First-principles data

SOGGA gives CaSn2As (space group P4/mmm) a volume of 24 Å^3/atom.
PET-OMAD-S (machine-learned potential) gives cubic LiZrPdGa (space group F-43m) a volume of 15 Å^3/atom.
PET-OMat-S+D3(BJ) (machine-learned potential) predicts that tetragonal LuTi2TaO8 (space group I-4m2) has a volume of 12 Å^3/atom.
r2SCAN meta-GGA predicts that rhombohedral RbBa2TlI6 (space group R3) has a volume of 54 Å^3/atom.
DFT (PBEsol) gives ω-Fe (space group P6/mmm) (remark: doubtful) a volume of 10 Å^3/atom. In the lab, Fe (Im-3m) shows a volume of 11.70 Å³/atom (8 K, diffraction).
HSE06+D3 gives Si2STe3 (space group Cm) a volume of 35 Å^3/atom.
MACE-MPA-0 (machine-learned potential) gives rhombohedral MgCd2ZnS4 (space group R3m) a volume of 24 Å^3/atom.
MACE-MPA-0 (machine-learned potential) predicts that trigonal BaSrCa2O2S2 (space group P3m1) has a volume of 25 Å^3/atom.